Computed values

compound	space group	method	remark	heat of formation [eV/atom]	experiment
Ga<sub>5</sub>AlN<sub>6</sub>	Pm, no. 6	LDA	doubtful: it includes the strain energy of another functional's geometry	-0.9	-
PtCo<sub>3</sub>GeS<sub>2</sub>	R-3m, no. 166	PBEsol	-	-0.1	-
Ti2N	P-3m1	LDA	-	-1.6	Ti2N (P42/mnm): formation enthalpy = -397.4 kJ/mol (handbook value quoted as experimental)
HfTi<sub>2</sub>NbN<sub>4</sub>	Pmm2, no. 25	LDA	doubtful: it includes the strain energy of another functional's geometry	-2.0	-
AgCuIn<sub>2</sub>	Pmm2, no. 25	PBEsol	-	0.1	-
cubic hafnium dioxide	Fm-3m, no. 225	MACE-MPA-0+D3(BJ) (machine-learned potential)	-	-3.7	HfO2 (phase not stated): formation enthalpy = -1113.5 kJ/mol (298 K)
MgAgP	P-62m	WC	doubtful: it includes the strain energy of another functional's geometry	-0.3	-
CoRu<sub>2</sub>Cu	P-6m2, no. 187	PBEsol	doubtful: it includes the strain energy of another functional's geometry	0.2	-